First-principles data

RbLiSiF₆ (P312, #149) was studied in r2SCAN (remark: doubtful), where its harmonic mean of the directional hole effective masses equals 7.656 mₑ.
Within r2SCAN, GeSi₁₃ (Cm, #8) (under uniaxial strain of +1.6% in the [010] direction) is found to have a harmonic mean of the directional hole effective masses of 0.226 mₑ, a strain energy of 2.722 meV/atom and an axial stress under uniaxial loading (tensile positive) of 2.677 GPa.
HfTiO4 (P-4m2) was studied in r2SCAN (remark: doubtful), where its harmonic mean of the directional hole effective masses equals 1.227 mₑ.
C₆Al₂Cl₁₀N₂Te₄ (P1̄, #2) was studied in rVV10, where its harmonic mean of the directional hole effective masses equals 1.750 mₑ.
Within PBEsol, BaSrNb4O12 (P2/m) (remark: doubtful) is found to have a harmonic mean of the directional hole effective masses of 1.728 mₑ.
Within r2SCAN+D3(BJ), C₈H₄N₂S₂ (P2₁/c, #14) (at 6 GPa) is found to have a harmonic mean of the directional hole effective masses of 1.615 mₑ.
Hf₂ZrSn₂S₁₀ (P3̄m1, #164) was studied in r2SCAN+D3(BJ), where its harmonic mean of the directional hole effective masses equals 1.113 mₑ.
Within r2SCAN, ScInGaCoO₆ (R3, #146) (remark: doubtful) is found to have a harmonic mean of the directional hole effective masses of 4.208 mₑ.
MgSc₂SiO₆ (P6̄m2, #187) was studied in r2SCAN, where its harmonic mean of the directional hole effective masses equals 2.048 mₑ.
Within vdW-DF-C09, MoO₃-II (+4.5% [100]/[010] shear strain) is found to have a harmonic mean of the directional hole effective masses of 1.676 mₑ, a strain energy of 5.345 meV/atom and a τ_shear of 3.137 GPa.
β-FeSi₂ (at 2 GPa) was studied in PBEsol (remark: doubtful), where its harmonic mean of the directional hole effective masses equals 0.254 mₑ. Experiment gives FeSi2 (Cmce) at ambient pressure a hole mass of 0.9 m_e (multi-band fit to Udono's measured conductivity).
Li₂CaMgBr₆ (R3, #146) was studied in vdW-DF, where its harmonic mean of the directional hole effective masses equals 1.101 mₑ.
LiLa₂O₃H (Immm, #71) (+3% [100]/[010] shear strain) was studied in PBEsol, where its harmonic mean of the directional hole effective masses equals 0.902 mₑ, its strain energy equals 2.208 meV/atom and its τ_shear equals 1.957 GPa.
Within MS0, Sc₃YSe₃S₃ (R3, #146) is found to have a harmonic mean of the directional hole effective masses of 0.596 mₑ.
Sr₂CaB₂Se₆ (C2/m, #12) was studied in r2SCAN, where its harmonic mean of the directional hole effective masses equals 0.592 mₑ.
Within WC, Mg₂HgSe₂Te (Cmc2₁, #36) is found to have a harmonic mean of the directional hole effective masses of 0.350 mₑ.